{"formula": "Pd₅TlAs", "sg": "P4/mmm", "case": "uniaxially strained by +1% along [100]", "xc": "SCAN", "calculated energy gap [eV]": 0.00}
{"formula": "HgGa₂S₄", "sg": "Ama2", "xc": "PW91", "remark": "doubtful: it includes the strain energy of another functional's geometry", "heat of formation [eV atom⁻¹]": -0.51}
{"formula": "antifluorite Na2S", "sg": "Fm-3m", "xc": "DFT-PBEsol", "remark": "doubtful", "elastic stiffness c11 [GPa]": 55.30, "elastic stiffness c12 [GPa]": 16.46, "polycrystalline Poisson's ratio ν (Hill average)": 0.242, "longitudinal sound speed in the polycrystalline material [km/s]": 5.346, "measured": "C11 = 81.4 GPa (antifluorite), C12 = 33.4 GPa (antifluorite)"}
{"formula": "Pt₂GeSi", "sg": "Pmc2₁", "xc": "DFT-PBE", "maximum first-shell bond length around silicon [Å]": 2.994}
{"formula": "VNbTe4", "sg": "P-6m2", "case": "at 4 GPa", "xc": "DFT (LDA)", "total magnetic moment per atom [μB per atom]": 0.12}
{"formula": "orthorhombic CaTiO₃", "case": "under biaxial strain of -1% in the (001) plane", "xc": "DFT-r2SCAN", "harmonic average of the effective mass of holes over crystal directions [mₑ]": 0.756, "strain energy [meV/atom]": 2.731, "average in-plane stress (tensile positive) [GPa]": -3.689}
{"formula": "YCl3", "case": "sheet", "xc": "PW91", "ionization potential [eV]": 8.44}
{"formula": "CdLiBi", "sg": "P4/nmm", "xc": "rev-vdW-DF2", "DOS within ~0.2 eV of EF [states/eV per atom]": 0.386}
{"formula": "TaVN₂", "sg": "Imm2", "xc": "DFT-PBE", "V/N [Å3/atom]": 9.9}
{"formula": "Ru2GeSi", "sg": "Pmn21", "xc": "PET-OMat-S (machine-learned potential)", "V/N [Å3/atom]": 14.3}
{"formula": "WNb₂", "sg": "P-3m1", "case": "under biaxial strain of +1% in the (0001) plane", "xc": "DFT-PBE", "a [Å]": 4.647, "unit cell dimension c [Å]": 2.790, "ρ [g/cm³]": 11.76, "mean nearest-neighbour distance [Å]": 2.790, "minimum first-shell coordination distance d_min of Nb [Å]": 2.790, "maximum first-shell bond length around niobium [Å]": 2.841}
{"formula": "IrPdGe", "sg": "P4/nmm", "xc": "PW91", "V/N [Å3/atom]": 16.2}
{"formula": "CuP₂", "sg": "P2₁/c", "case": "uniaxially strained by +2.4% along [010]", "xc": "PET-OMAD-S+D3(BJ) (machine-learned potential)", "V/N [Å3/atom]": 15.1, "measured": "unstrained CuP2 (P21/c): volume = 16.14 Å³/atom (diffraction)"}
{"formula": "SnO", "case": "ultrathin sheet", "xc": "PW91", "calculated smallest direct gap [eV]": 3.062}
{"formula": "Ca₂SnO₄", "sg": "Pbam", "case": "sheared by +1.2% between the [100] and [010] axes", "xc": "DFT-PBE", "strain energy [meV/atom]": 0.416, "shear component of the stress tensor [GPa]": 0.812}
{"formula": "matlockite (PbFCl)", "sg": "P4/nmm", "xc": "DFT-r2SCAN", "V/N [Å3/atom]": 20.4, "measured": "volume = 20.32 Å³/atom (diffraction)"}
{"formula": "Pb₄S₃Se", "sg": "R-3m", "case": "under biaxial strain of -4.5% in the (0001) plane", "xc": "MACE-MPA-0 (machine-learned potential)", "V/N [Å3/atom]": 26.8}
{"formula": "BrF3", "sg": "Cmc21", "case": "-0.5% biaxial strain in the (001) plane", "xc": "MACE-MPA-0+D3(BJ) (machine-learned potential)", "V/N [Å3/atom]": 17.6, "measured": "unstrained BrF3 (Cmc21): volume = 16.07 Å³/atom (diffraction)"}
{"formula": "hexagonal BaTiS₃", "sg": "P6₃/mmc", "case": "ε = +1% along [1-100], all other strain components zero", "xc": "DFT-PBE", "mean nearest-neighbour distance [Å]": 2.631, "minimum first-shell coordination distance d_min of S [Å]": 2.436, "maximum first-shell bond length around sulfur [Å]": 2.440}
{"formula": "MoSe₂", "case": "ultrathin sheet", "xc": "DFT-PBEsol", "mean nearest-neighbour distance [Å]": 2.517, "distance between the outermost atomic planes [Å]": 3.331, "a [Å]": 3.269, "avg. NN distance at the Se site (3 neighbors) [Å]": 2.517}
{"formula": "thortveitite-type Mn₂P₂O₇", "sg": "C2/m", "xc": "DFT-r2SCAN", "total magnetic moment per atom [μB per atom]": 0.00}
{"formula": "Ge₂Pb₅C", "sg": "Pm", "xc": "DFT-PBEsol", "DOS within ~0.2 eV of EF [states/eV per atom]": 0.411}
{"formula": "In₃ScAl₂N₆", "sg": "P31m", "xc": "DFT-PBEsol", "calculated smallest direct gap [eV]": 1.295}
{"formula": "GaAl₂BN₄", "sg": "Pm", "xc": "GW (G₀W₀@PBE)", "calculated smallest direct gap [eV]": 4.686}
{"formula": "BaCaTi₂O₆", "sg": "P4/mmm", "xc": "DFT-HSE06", "calculated smallest direct gap [eV]": 3.466}
{"formula": "GeSiO4", "sg": "C2", "case": "+1.5% biaxial strain in the (001) plane", "xc": "DFT-PBEsol", "a [Å]": 9.044, "cell length b [Å]": 5.111, "unit cell dimension c [Å]": 8.393, "ρ [g/cm³]": 2.820, "mean nearest-neighbour distance [Å]": 1.688, "minimum first-shell coordination distance d_min of Ge [Å]": 1.758}
{"formula": "PdRuFe₄", "sg": "Cmme", "case": "under biaxial strain of -1.2% in the (001) plane", "xc": "DFT-PBE", "maximum first-shell bond length around palladium [Å]": 3.059, "out-of-plane strain normal to (001) [%]": 0.916}
{"formula": "Ba2BiTaO6", "sg": "R-3", "case": "-2% uniaxial strain along [1-100]", "xc": "DFT-PBE", "remark": "doubtful: the cells may differ in a second way, such as a distortion that only some of them made, so their differences needn't come from the stated change", "unit cell dimension c [Å]": 15.01, "ρ [g/cm³]": 7.863, "mean nearest-neighbour distance [Å]": 2.184, "minimum first-shell coordination distance d_min of Bi [Å]": 2.363, "maximum first-shell bond length around bismuth [Å]": 2.369, "mean lateral strain ε_lat [%]": 0.807}
{"formula": "PdTe2", "sg": "P-3m1", "case": "at 4 GPa", "xc": "DFT-r2SCAN", "DOS within ~0.2 eV of EF [states/eV per atom]": 0.453, "mean carrier speed at the Fermi energy [10⁵ m/s]": 7.113, "melting temperature Tm [K]": 1134, "measured": "PdTe2 (P-3m1) at ambient pressure: melting point = 1025 K"}
{"formula": "Li₆PdV₂F₁₈", "sg": "C2", "xc": "PBE+U", "a [Å]": 14.85, "cell length b [Å]": 8.801, "unit cell dimension c [Å]": 4.723, "β (conventional cell) [°]": 90.40}
{"formula": "YFe₆GaGe₅", "sg": "P6mm", "xc": "DFT-PBE", "heat of formation [eV atom⁻¹]": -0.28}
{"formula": "Li₃SrInTe₄", "sg": "P-43m", "xc": "DFT (LDA)", "calculated smallest direct gap [eV]": 1.103}